Simulation summary

compound & space group & system & method & remark & result & lab value \\
\hline
In$_{2}$TeSe & R3m & 2D form, thickness of 2 layers & PBE+D3(BJ) & - & hole effective mass (harmonic mean over directions) 1.641 m₀ & - \\
SnSi3Ge4 & P3m1 & As substituting for Ge (site 3 of 4), 1 in 16 & AM05 & - & near-Fermi-level density of states (DOS, window half-width ≈ 0.4 eV) 0.129 states/eV per atom & - \\
alpha-LiSiNO & - & neutral N vacancy (V$_{\mathrm{N}}$), 32-site supercell, all Δμ = 0 relative to the elemental phases & SevenNet-0 (machine-learned potential) & - & E$_{f}$ 5.1 eV & - \\
Bi$_{3}$Sb & Fm$\bar{3}$m & - & PET-OMat-S (machine-learned potential) & - & highest Gamma-point phonon wavenumber of the calculated cell 51.12 cm⁻¹ & - \\
InAlN2 & R3m & (11-20) surface, 6.6 Å film & HSE06@PBE & - & valence band maximum below the vacuum level 6.1 eV & - \\
GaInBi$_{2}$O$_{6}$ & R3 & substitutional Cd impurity at the Bi site (Cd$_{\mathrm{Bi}}$) (3-fold site), 1 in every 6 substituted & DFT-PBE & - & a-axis lattice constant 5.686 Å; ⟨d$_{NN}$⟩ (dopant site, 3-fold coordination) 2.223 Å; lattice volume change on a per-atom basis -2.053 % & - \\
Heusler AlMn$_{2}$V(110) surface & Fm$\bar{3}$m & slab thickness = 4.1 Å & r2SCAN+rVV10 & doubtful & near-Fermi-level density of states (DOS, window half-width ≈ 0.2 eV) 0.545 states/eV per atom; spin polarization near E$_{F}$ -29.76 %; maximum local spin moment 3.196 μB & - \\
AlNi$_{6}$Si & P4/mmm & - & revTPSS & - & average volume per atom 11 Å^3/atom & - \\
AlGa$_{2}$ScN$_{4}$ & P$\bar{4}$2m & substitutional C impurity at the N site (C$_{\mathrm{N}}$), dopant: C, 12.5% & DFT-PBEsol & - & a-axis lattice constant 4.601 Å; lattice constant c 4.541 Å; ⟨d$_{NN}$⟩ (dopant site, 4-fold coordination) 2.020 Å; lattice volume change on a per-atom basis 1.501 % & - \\
Co$_{3}$Fe(110) surface & P4/mmm & slab thickness = 3.5 Å & DFT-PBE & - & average nearest-neighbour interatomic distance 2.390 Å; separation of the film's two opposite outermost atomic planes 1.956 Å; smallest interatomic separation 2.355 Å & - \\
NbSSe & - & 2D form & DFT (LDA) & doubtful & WF 5.9 eV & - \\
lautite (CuAsS) & Pnma & - & r2SCAN+SOC & doubtful: it includes the strain energy of another functional's geometry & ΔH$_{f}$ -0.3 eV per atom & formation enthalpy = -64.3 kJ/mol (at 298 K, by electromotive force measurements) \\